First-principles data

compound	symmetry	theory	result	experiment
rubidium fluoride	R3m	r²SCAN+rVV10	density 3.98 g/cm^3; decomposition energy ΔEd (compound minus competing phases) 10 meV atom⁻¹; atomisation energy per atom 3.77 eV atom⁻¹	RbF (Fm-3m): cohesive energy = 171.5 kcal/mol; RbF (halite type, Fm-3m): density = 3.86 g/cm³
Ca₃Mn₃SnGe₂	P-62m	r2SCAN	magnetic moment per atom 0.55 μ_B/atom	-
aluminium phosphate	Cc	r2SCAN	electronic part of the relative permittivity at the r²SCAN level 2.25	AlPO4 (P3221): electronic permittivity = 2.35 (along c, optical value quoted from Weber's handbook)
Mn₄Ir₆P	I4/mmm	r2SCAN	magnetic moment per atom 0.00 μ_B/atom	-